Simulation summary

Experiment gives ZnO (P63mc) a volume of 11.90 Å³/atom (293 K, diffraction). With DFT-r2SCAN, we obtain for sodalite-type zinc oxide a cell volume per atom of 14.5 Å^3/atom.